Computed values

PET-MAD-S 1.6 (machine-learned potential) gives ZrNbTi$_{2}$Si$_{4}$ (space group Pmm2) a volume of 16.0 Å³ per atom.
DFT-HSE06 predicts that ScBi$_{2}$FeO$_{6}$ (space group R3) (+1.5% biaxial strain in the (0001) plane) (remark: not the ground state) has a calculated band gap E$_{g}$ of 3.50 eV.
DFT-PBE predicts that cadmium fluoride (space group Fm-3m) (on the lattice of HgF2) has a ν$_{H}$ of 0.390. In the lab, unstrained CdF2 (fluorite, Fm-3m) shows a Poisson's ratio of 0.358 (295 K, Hill average of single-crystal constants, ultrasonic pulse).
DFT-PBEsol gives GeSi$_{2}$O$_{6}$ (space group C222) (+3.6% biaxial strain in the (100) plane, other dimensions held) an average electron effective mass of 0.52 m_0.
MACE-MPA-0 (machine-learned potential) predicts that Mo2N (space group I41/amd) (+2% biaxial strain in the (001) plane) has a volume of 12.5 Å³ per atom. As measured, unstrained Mo2N (I41/amd) has a volume of 11.76 Å³/atom (diffraction).
PBE+D3(BJ) gives NiSbTe$_{4}$ (space group P2/m) a volume of 25.9 Å³ per atom.
HSE06@PBE gives HfO2 (space group P42/nmc) (at 20 GPa) a calculated band gap E$_{g}$ of 6.33 eV. Experimentally, HfO2 (phase not stated) at ambient pressure has a band gap of 5.8 eV.
PET-OMat-S (machine-learned potential) predicts that InGaNAs (space group R3m) has an elastic stiffness constant C$_{44}$ of 25.48 GPa.
WC predicts that WZ gallium arsenide has a Debye temperature from elastic constants of 325.7 K. As measured, GaAs (cubic, F-43m) has a Debye temperature of 344 K.
DFT-PBE predicts that Pt$_{4}$Co$_{2}$Ge$_{3}$ (space group Amm2) (+0.5% biaxial strain in the (001) plane) has a DOS near E$_{F}$ (about ±0.2 eV) of 0.655 states/eV per atom, a near-E$_{F}$ spin polarization of -42.84 %, a largest single-site spin moment (m$_{max}$) of 0.808 Bohr magnetons, an E$_{strain}$ of 0.281 meV atom⁻¹ and a mean in-plane stress σ$_{∥}$ (positive = tensile) of 0.703 GPa.
MACE-MPA-0 (machine-learned potential) gives NaLaHf2O6 (space group P4/mmm) an elastic stiffness constant C$_{44}$ of 61.04 GPa, a ν$_{H}$ of 0.301, a polycrystalline P-wave velocity of 6.153 km/s, a shear sound speed (polycrystalline) of 3.282 km/s and a Debye temperature from elastic constants of 454.6 K.
DFT-r2SCAN gives Pb$_{2}$TiRuO$_{6}$ (space group I4/m) (+0.8% uniaxial strain along [001]) a DOS near E$_{F}$ (about ±0.2 eV) of 0.243 states/eV per atom, a near-E$_{F}$ spin polarization of -100 %, a largest single-site spin moment (m$_{max}$) of 1.108 Bohr magnetons, an E$_{strain}$ of 0.483 meV atom⁻¹ and a uniaxial tensile stress (negative in compression) of 1.657 GPa.